Task: estimate the DFT (PBE) result for cubic indium suboxide (In<sub>2</sub>O) (Pn-3m).
Answer: lowest optical phonon frequency at Γ (imaginary shown as negative) -84.37 1/cm

Q: What does DFT (PBEsol) give for orthorhombic Ag<sub>3</sub>Cu<sub>2</sub>NiSn<sub>2</sub> (Pmm2)?
A: The lowest optical phonon frequency at Γ (imaginary shown as negative) is 45.71 1/cm.

Task: estimate the MACE-MPA-0 (machine-learned potential) result for HfNb3C4 (Pmmn).
Answer: lowest optical phonon frequency at Γ (imaginary shown as negative) 91.11 1/cm

Task: estimate the DFT (PBE) result for rhombohedral alumina (Al<sub>2</sub>O<sub>3</sub>) (R3m) (uniaxial [0001] strain of +2.4%, laterally clamped).
Answer: lowest optical phonon frequency at Γ (imaginary shown as negative) 193.0 1/cm, mean electronic dielectric constant ε<sub>∞</sub> 3.303, zero-frequency electronic refractive index (directional average) 1.817 and signed birefringence (n<sub>ε</sub> − n<sub>ω</sub>) -0.022
In the lab, unstrained Al2O3 (R-3c) shows an electronic permittivity of 3.1 (single crystal, 300 K). In the lab, unstrained Al2O3 (phase not stated) shows a refractive index of 1.768 (wavelength and polarisation not clearly stated). In the lab, unstrained Al2O3 (sapphire, R-3c) shows a size of the birefringence of 0.0081 (single crystal, at 600 nm).

Task: estimate the SevenNet-0 (machine-learned potential) result for tetragonal HfTiSiGeO<sub>8</sub> (I-4m2).
Answer: lowest optical phonon frequency at Γ (imaginary shown as negative) 113.0 1/cm

Task: estimate the SevenNet-0 (machine-learned potential) result for rhombohedral Pb<sub>2</sub>F<sub>3</sub>Cl (R3m).
Answer: lowest optical phonon frequency at Γ (imaginary shown as negative) 37.43 1/cm

Task: estimate the DFT (PBEsol) result for 4H-silicon carbide (P6<sub>3</sub>mc) (+2% biaxial strain parallel to (11-20)).
Answer: lowest optical phonon frequency at Γ (imaginary shown as negative) 186.5 1/cm and mean electronic dielectric constant ε<sub>∞</sub> 7.319
In the lab, unstrained SiC (4-layer polytype, P63mc) shows an electronic permittivity of 6.78 (along c, fit to measured refractive indices).

Q: What does SevenNet-0 (machine-learned potential) give for a 2D form of titanium diselenide (TiSe<sub>2</sub>)?
A: The lowest optical phonon frequency at Γ (imaginary shown as negative) is 98.92 1/cm.

Q: What does DFT (PBEsol) give for moganite (SiO2) (C2/c)?
A: The lowest optical phonon frequency at Γ (imaginary shown as negative) is 51.91 1/cm, the mean electronic dielectric constant ε<sub>∞</sub> is 2.458 and the zero-frequency electronic refractive index (directional average) is 1.568.
When SiO2 (amorphous) is measured, the electronic permittivity is 2.25. When SiO2 (quartz, P3121) is measured, the refractive index is 1.555 (average index).

Q: What does PET-OMAD-S (machine-learned potential) give for monoclinic Co<sub>2</sub>SSb<sub>2</sub>O (Pm)?
A: The lowest optical phonon frequency at Γ (imaginary shown as negative) is 78.08 1/cm.

Q: What does SevenNet-0+D3(BJ) (machine-learned potential) give for rhombohedral InGaSe<sub>2</sub> (R3m) (constrained to the InGaS<sub>2</sub> lattice)?
A: The lowest optical phonon frequency at Γ (imaginary shown as negative) is 30.66 1/cm.

Task: estimate the DFT (PBEsol) result for orthorhombic Al<sub>4</sub>PSb<sub>3</sub> (Pmm2).
Answer: lowest optical phonon frequency at Γ (imaginary shown as negative) 56.60 1/cm

Q: What does r²SCAN+D4 give for wurtzite InP (P63mc) (+2% uniaxial strain along [0001])?
A: The lowest optical phonon frequency at Γ (imaginary shown as negative) is 55.08 1/cm.

Task: estimate the GFN1-xTB (tight binding) result for a 2D form of tungsten disulfide (WS<sub>2</sub>) (under an in-plane biaxial strain of +1.6%).
Answer: lowest optical phonon frequency at Γ (imaginary shown as negative) 302.2 1/cm

Task: estimate the PET-OMat-S (machine-learned potential) result for tetragonal Sr<sub>2</sub>NiVO<sub>6</sub> (P4/mmm).
Answer: lowest optical phonon frequency at Γ (imaginary shown as negative) -335.7 1/cm

Task: estimate the DFT (PBEsol) result for rhombohedral GePtF<sub>6</sub> (R-3m).
Answer: lowest optical phonon frequency at Γ (imaginary shown as negative) -48.75 1/cm